Calculated properties

GeSi4C in Imm2, #44, uniaxial [001] strain of +2% by LDA → longest Ge bond length in the first coordination shell 2.334 Å, avg. transverse strain εT -0.572 %
RhCo in P-6m2, #187, biaxial ε∥ = +1%, (0001) plane by PET-OMat-S (machine-learned potential) → lowest optical phonon frequency at Γ (imaginary shown as negative) 160.6 1/cm
CdI2-type PdTe2 by MS2 → volume 23.8 Å³/atom [measured: volume 23.90 Å³/atom (113 K, diffraction)]
CdNi3O4 in C2/m, +0.75% shear strain between [100] and [001] by GGA-PBEsol → total magnetic moment per atom 0.00 μB per atom
Ga3PAsSb in P3m1 by PET-OMat-S (machine-learned potential) → lowest optical phonon frequency at Γ (imaginary shown as negative) 44.75 1/cm
ordered Hf0.5Ti0.5O2 in P21/m, #11, biaxial ε∥ = +2.4%, (010) plane by optB88-vdW → calculated smallest valence-to-conduction band gap at the same k-point 3.326 eV
ordered Sn0.5Ge1.5Pb in I-4m2, #119, uniaxial [100] strain of +3% by GGA-PBEsol → lattice parameter c 18.51 Å, D_calc 6.718 g/cm^3, average nearest-neighbor distance 2.705 Å, shortest Ge–neighbor distance in the first coordination shell 2.674 Å, longest Ge bond length in the first coordination shell 2.748 Å, avg. transverse strain εT -0.849 %
ZrMo3Fe3Ge6 in Cmm2, #35, applied [010]–[100] shear of +3.6% by GGA-PBE (remark: not the ground state) → density of states within about 0.4 eV of the Fermi energy 0.636 states/eV per atom, near-EF spin polarization -21.66 %, maximum local spin moment 2.230 μ_B, E_strain 5.866 meV/atom, shear stress component 3.334 GPa